First-principles data

Task: estimate the PBEsol result for delta′-niobium nitride (P63/mmc) (at 5 gigapascals) (remark: without LO-TO splitting).
Answer: highest phonon wavenumber at q = 0 (without LO–TO splitting) 677 1/cm

Q: What does PBE0 give for Na2PbSnCl6 (R3) (-3% [0001] uniaxial strain, lateral dimensions fixed)?
A: The calculated bandgap energy is 5.00 eV.

Q: What does MACE-MPA-0 (machine-learned potential) give for YZnSn2 (P4/nmm) (-1% isotropic strain within the (001) plane)?
A: The V/N is 23.3 Å³ per atom.

Q: What does PBEsol give for wolframite-type indium vanadate (P2/c)?
A: The V/N is 10.9 Å³ per atom.
Experiment gives InVO4 (Cmcm) a volume of 13.53 Å³/atom (diffraction).